First-principles data

RPBE gives strontium hafnate (SrHfO3) [R3m, No. 160] (pressurized to 5 GPa) (remark: doubtful) a mean atomic volume of 14.3 A^3/atom.
MACE-MPA-0 (machine-learned potential) gives Sc3GaO6 [R3] (+2.4% uniaxial strain along [1-100]) a mean atomic volume of 11.6 A^3/atom.
GGA-PBE gives TaNbC2 [P4/mmm] a mean atomic volume of 11.2 A^3/atom.
GGA-PBEsol gives Ag2Ga2SeS3 [Cm] (P1 order with 67% unlike pairs) a mean atomic volume of 21.6 A^3/atom.
PET-OMAD-S+D3(BJ) (machine-learned potential) predicts that HfGeSiN4 [Cm] (-1.2% biaxial strain in the (001) plane) has a mean atomic volume of 10.3 A^3/atom.
PET-OMAD-S (machine-learned potential) predicts that ZrCuPb [P63/mmc] has a mean atomic volume of 19.1 A^3/atom.
GGA-PBEsol gives ordered W0.5Mo0.5N [Pmm2, No. 25] a mean atomic volume of 10.0 A^3/atom.
SevenNet-l3i5 (machine-learned potential) predicts that iron monosilicide (FeSi) [P6/mmm, No. 191] has a mean atomic volume of 13.2 A^3/atom.
PET-OMat-S (machine-learned potential) predicts that KTlAl2F8 [Cmmm, No. 65] ((001) in-plane biaxial strain of +2%) has a mean atomic volume of 14.7 A^3/atom.
GGA-PBEsol gives BaPbTi2O6 [I4mm, No. 107] ((110) in-plane biaxial strain of +2%) (remark: doubtful: it relaxed to a cell whose proportions differ from the given one's by over 8%) a mean atomic volume of 13.1 A^3/atom.
PET-OMAD-S (machine-learned potential) predicts that SrBiNO2 [I4/mcm] (at 5 GPa) has a mean atomic volume of 14.2 A^3/atom.
GGA-PBEsol gives BiPbP12 [P-1, No. 2] a mean atomic volume of 18.3 A^3/atom.
GGA-PBEsol gives Mn3InN [Pm-3m, No. 221] a mean atomic volume of 11.2 A^3/atom.
DFT-LDA gives GaAl2As3 [P3m1, No. 156] a mean atomic volume of 22.5 A^3/atom.
Experiment gives unstrained PtTe (R-3m) a volume of 22.65 Å³/atom (diffraction). vdW-DF-cx predicts that PtTe [R-3m] (+0.5% biaxial strain in the (0001) plane) has a mean atomic volume of 23.1 A^3/atom.
rev-vdW-DF2 predicts that MgSnO2 [P4mm, No. 99] has a mean atomic volume of 18.0 A^3/atom.